Computed values

TiSb$_{2}$O$_{6}$F$_{2}$ (space group P$\bar{3}$m1) by r2SCAN+D3(BJ) → E$_{f}$ -1.96 eV atom⁻¹
YbI$_{2}$ (ytterbium diiodide) (space group Pnma) by PBEsol (remark: doubtful) → direction-averaged hole mass m$_{h}$ (harmonic mean) 7.928 m_e
RbMgIrCl$_{6}$ (space group P312) by PBEsol → calculated direct band gap 2.248 eV
Ag2HgPbS2Te2 (space group Aem2), on the lattice of Ag2HgGeS2Te2 by HSE06 → calculated band gap 0.22 eV
Fe$_{2}$ZrGe$_{2}$ (space group I4/mmm) by PET-OMat-S (machine-learned potential) → E$_{f}$ -0.34 eV atom⁻¹
ordered Ba$_{1.5}$Sr$_{0.5}$SiO$_{4}$ (space group Amm2) by PBEsol → direction-averaged hole mass m$_{h}$ (harmonic mean) 1.637 m_e
CoV (space group Pm$\bar{3}$m) by PBEsol → average volume per atom 11.7 A^3/atom
Cu2MnHfS4 (space group I-42m), +2% biaxial strain in the (010) plane, other dimensions held by HSE06 → magnetic moment 0.00 Bohr magnetons per atom
rhombohedral LaNiO$_{3}$, (0001)-plane biaxial strain: -1.5% by BLYP → electronic density of states near the Fermi level (within about 0.2 eV) 0.331 states/eV per atom
hexagonal tungsten monocarbide by HSE06 → electronic density of states near the Fermi level (within about 0.2 eV) 0.084 states/eV per atom
Ba$_{2}$Al$_{3}$FeO$_{8}$ (space group P3) by PBEsol (remark: without LO-TO splitting) → highest-frequency Γ mode without LO–TO splitting 945 cm⁻¹
CrRu$_{5}$Si$_{4}$ (space group P4/mmm) by optB88-vdW (remark: not the ground state) → magnetic moment 0.21 Bohr magnetons per atom
Hf$_{4}$ZrTiS$_{2}$Se$_{10}$ (space group P1), (001)-plane biaxial strain: +1% by HSE06+D3(BJ) → calculated direct band gap 1.076 eV
BiSb$_{3}$S$_{2}$Se$_{2}$Te$_{2}$ (space group Pm), uniaxial [100] strain of -3.6%, laterally clamped by TASK → calculated direct band gap 0.758 eV
SnHgZn$_{2}$S$_{4}$ (space group I$\bar{4}$2m), (001)-plane biaxial strain: -1% by WC → calculated direct band gap 1.566 eV
H$_{3}$PO$_{4}$ (orthophosphoric acid) (space group Cm), under 2 GPa pressure by HSE06+D3 → average volume per atom 8.6 A^3/atom [measured: H3PO4 (P212121) at ambient pressure: volume = 8.61 Å³/atom (295 K, diffraction)]
Pb$_{2}$ZrSnO$_{6}$ (space group Pm), (001)-plane biaxial strain: -0.75% by r²SCAN → longest O bond length in the first coordination shell 2.241 Å, strain component in the direction normal to (001) 0.682 %
ScSbRu2O6 (space group C2/m) by PBEsol+DMFT → largest lasting magnetic moment of any d shell in the paramagnetic regime 0.370 μ_B, largest instantaneous d-electron local moment 1.491 μ_B, effective mass enhancement 1.419
Na2Fe2OSe2 (space group I4/mmm), spins up-down-up-down by BLYP → electronic density of states near the Fermi level (within about 0.4 eV) 0.474 states/eV per atom, largest atomic spin magnetic moment 3.444 μ_B, total energy with respect to the ferromagnetically initialised state -8.297 meV per Fe atom [measured: Na2Fe2OSe2 (I4/mmm): ordered moment = 3 μB (powder, for Fe, 57Fe Mössbauer hyperfine field extrapolated to 0 K)]
Nb2W4C3N3 (space group P3m1) by HSE06 → electronic density of states near the Fermi level (within about 0.4 eV) 0.169 states/eV per atom, Voigt–Reuss–Hill shear modulus 254.2 GPa, isotropic Young's modulus in the Voigt–Reuss–Hill (VRH) scheme 625.1 GPa, single-crystal elastic constant C11 707.1 GPa, single-crystal elastic constant C12 229.1 GPa, single-crystal elastic constant C13 178.3 GPa
Pb$_{2}$SnS$_{3}$ (space group Amm2), uniaxial strain ε = -1% along [001] by rev-vdW-DF2 (remark: doubtful) → direction-averaged hole mass m$_{h}$ (harmonic mean) 0.347 m_e
Be$_{3}$HgSe$_{4}$ (space group P$\bar{4}$3m) by SCAN → average volume per atom 19.8 A^3/atom
CTe$_{2}$ (carbon ditelluride) (space group P4$_{2}$/mnm), under 8 GPa pressure by HSE06+D3(BJ) → calculated band gap 0.00 eV
Nb$_{6}$FePd (space group Pm$\bar{3}$) by LDA → E$_{f}$ -0.09 eV atom⁻¹